{"compound": "LaAg₃AuIn", "space_group": "R3m, #160", "method": "HSE06", "calculated Eg [eV]": 0.3}
{"compound": "MgPb₄S₅", "space_group": "R3̄m, #166", "method": "MACE-MPA-0 (machine-learned potential)", "formation enthalpy [eV/atom]": -0.7}
{"compound": "SrAg2Ga", "space_group": "R-3m", "system": "+0.8% uniaxial strain along [1-100]", "method": "HSE06", "cell volume per atom [Å3/atom]": 25}
{"compound": "HfZr3Hg2", "space_group": "P4mm", "method": "PET-OMAD-S (machine-learned potential)", "elastic constant C44 [GPa]": 69.30, "Hill-averaged Poisson ratio": 0.399, "aggregate compressional wave velocity VP [km s⁻¹]": 3.499, "speed of sound (shear waves, polycrystal) [km s⁻¹]": 1.438, "Debye characteristic temperature from elastic data [K]": 174.3}
{"compound": "CdBe₅S₄Te₂", "space_group": "P3m1, #156", "method": "r²SCANh", "calculated Eg [eV]": 2.1}
{"compound": "delafossite LuAgO₂", "space_group": "R3̄m, #166", "experimental value": "a = 3.409, c = 18.588 Å (powder XRD)", "method": "HSE06", "a [Å]": 3.427, "lattice constant c [Å]": 18.66, "crystal density [g/cm3]": 8.261, "avg. NN distance rNN [Å]": 2.109, "average distance from Ag to its 2 nearest neighbors [Å]": 2.066}
{"compound": "Sn₃Ge₃Se₃STe₂", "space_group": "Cm, #8", "method": "PET-OMAD-S (machine-learned potential)", "bulk modulus K [GPa]": 40}
{"compound": "AgTl₂GaF₆", "space_group": "P3̄m1, #164", "method": "r²SCAN", "static dielectric constant κ": 15}
{"compound": "Sn₃Si₇", "space_group": "I4̄m2, #119", "method": "vdW-DF-cx", "remark": "doubtful: it includes the strain energy of another functional's geometry", "formation enthalpy [eV/atom]": 0.1}
{"compound": "Ti₄IrCu₃", "space_group": "P4mm, #99", "method": "MACE-MPA-0 (machine-learned potential)", "formation enthalpy [eV/atom]": -0.3}
{"compound": "MgMnC₂O₆", "space_group": "R3̄, #148", "system": "(101̄0) biaxial strain, ε∥ = -1.5%, ε⊥ = 0", "method": "HSE06", "lowest optical phonon frequency at Γ (imaginary shown as negative) [1/cm]": 177.3}
{"compound": "NaIBr₂", "space_group": "P6₃/mmc, #194", "method": "LDA", "remark": "without LO-TO splitting", "top zone-centre optical mode [1/cm]": 218}
{"compound": "K2PdH6", "space_group": "Fm-3m", "method": "PBEsol", "bulk modulus K [GPa]": 17}
{"compound": "2H-WSe₂", "space_group": "P6₃/mmc, #194", "experimental value": "volume 20.15 Å³/atom (diffraction)", "method": "rev-vdW-DF2", "cell volume per atom [Å3/atom]": 21}
{"compound": "ScBiSb₂Se₂Te₄", "space_group": "Pm, #6", "system": "biaxially strained by +0.5% in the (010) plane", "method": "GLLB-SC", "calculated Eg [eV]": 1.1}
{"compound": "ZrTa2Si2", "space_group": "P4/mbm", "method": "PET-OMAD-S (machine-learned potential)", "formation enthalpy [eV/atom]": -0.7}
{"compound": "ScAgSe₂", "space_group": "R3m, #160", "system": "-1.5% [0001] uniaxial strain", "experimental value": "unstrained ScAgSe2 (orthorhombic, AgErSe2 type, P212121): density 5.33 g/cm³ (X-ray density)", "method": "r²SCAN", "a [Å]": 3.947, "lattice constant c [Å]": 21.08, "crystal density [g/cm3]": 5.445, "avg. NN distance rNN [Å]": 2.618, "shortest Sc–neighbor distance in the first coordination shell [Å]": 2.671, "largest Sc–ligand distance in the first coordination shell [Å]": 3.104}
{"compound": "NaZnCl₃", "space_group": "Cmc2₁, #36", "method": "PET-MAD-S 1.6+D3(BJ) (machine-learned potential)", "GH [GPa]": 6.43, "E_VRH [GPa]": 17.33, "Hill-averaged Poisson ratio": 0.348}
{"compound": "Mg2HfO4", "space_group": "Fd-3m", "system": "at 4 GPa", "method": "DD-PBE0", "calculated min. direct gap [eV]": 7.475}
{"compound": "Pd₃Cu₂Ge", "space_group": "Cmmm, #65", "method": "MACE-MPA-0 (machine-learned potential)", "bulk modulus K [GPa]": 148}
{"compound": "Ag2SCl6", "space_group": "C2/m", "method": "PET-MAD-S 1.6 (machine-learned potential)", "lowest optical phonon frequency at Γ (imaginary shown as negative) [1/cm]": -25.27}
{"compound": "In2GaAlSe4", "space_group": "C2", "method": "r²SCAN", "lowest optical phonon frequency at Γ (imaginary shown as negative) [1/cm]": 23.77}
{"compound": "PdPt5Fe2", "space_group": "I4/mmm", "method": "HSEsol", "remark": "not the ground state", "cell volume per atom [Å3/atom]": 14}
{"compound": "Zn2Ga2Sn2Sb5As", "space_group": "C2", "method": "LDA", "remark": "doubtful: it includes the strain energy of another functional's geometry", "formation enthalpy [eV/atom]": 0.0}
{"compound": "V₃W₂", "space_group": "I4/mmm, #139", "method": "HSE06", "cell volume per atom [Å3/atom]": 14}
{"compound": "Cs₂SrMnBr₆", "space_group": "Fm3̄m, #225", "method": "MS0", "formation enthalpy [eV/atom]": -1.9}
{"compound": "Zn8SeTe7", "space_group": "P3m1", "system": "-3% biaxial strain in the (10-10) plane, other dimensions held", "method": "HSE06", "lowest optical phonon frequency at Γ (imaginary shown as negative) [1/cm]": 20.00}
{"compound": "MoCo₂", "space_group": "Cmcm, #63", "method": "PBEsol", "cell volume per atom [Å3/atom]": 12}
{"compound": "Ca₂AuN", "space_group": "R3m, #160", "system": "using the Sr₂AuN cell parameters", "method": "evGW0@r²SCAN", "calculated min. direct gap [eV]": 1.025}
{"compound": "rhombohedral Al₄C₃", "system": "[11̄00], [0001] shear strain component = +2.25%", "method": "M08-HX", "calculated min. direct gap [eV]": 5.344}
{"compound": "CaZn₃Te₄", "space_group": "Pm, #6", "method": "r²SCAN", "lowest optical phonon frequency at Γ (imaginary shown as negative) [1/cm]": 21.62, "mean high-frequency relative permittivity": 6.799, "mean long-wavelength refractive index": 2.607}
{"compound": "TlPS₂TeSe", "space_group": "P1, #1", "method": "B3LYP", "calculated Eg [eV]": 1.9}